DFT results

When aluminum (Al) (pressure: 5 GPa) is calculated with EAM (force field), the cell volume per atom is 16 Å3/atom. In the lab, Al (Fm-3m) at ambient pressure shows a volume of 16.41 Å³/atom (diffraction).